Simulation summary

Q: What does revPBE give for Hf3TiO8 (I-42m)?
A: The mean atomic volume is 11.3 Å³/atom.

As measured, Sr2ZnReO6 (I4/m) has a volume of 12.46 Å³/atom (diffraction).
Q: What does PBEsol give for cubic Sr2ZnReO6 (No. 225)?
A: The mean atomic volume is 12.4 Å³/atom.

Task: estimate the r2SCAN result for TiPtSi (Pnma) (+2.4% biaxial strain in the (100) plane).
Answer: mean atomic volume 15.2 Å³/atom

As measured, unstrained GaN (zincblende, F-43m) has a band gap of 3.23 eV (direct, modulated photoreflectance).
Q: What does PBE0@PBE give for zinc-blende GaN (F-43m) (+1.5% uniaxial strain along [111])?
A: The calculated minimum vertical band gap is 3.531 eV.

Q: What does PBEsol give for monoclinic Bi4Se3Te3 (No. 5)?
A: The mean atomic volume is 30.6 Å³/atom.

Task: estimate the PBE result for orthorhombic GeSi3O8 (No. 71) ([010]–[001] shear strain: +1.5%).
Answer: average nearest-neighbor distance 1.795 Å, min. Si–1NN distance 1.778 Å and longest Si bond length in the first coordination shell 1.898 Å

Task: estimate the r2SCAN+SOC result for a freestanding sheet of WMoO6.
Answer: calculated minimum vertical band gap 2.637 eV

Task: estimate the PBEsol result for CdGa2SnSb4 (Cm).
Answer: mean atomic volume 31.4 Å³/atom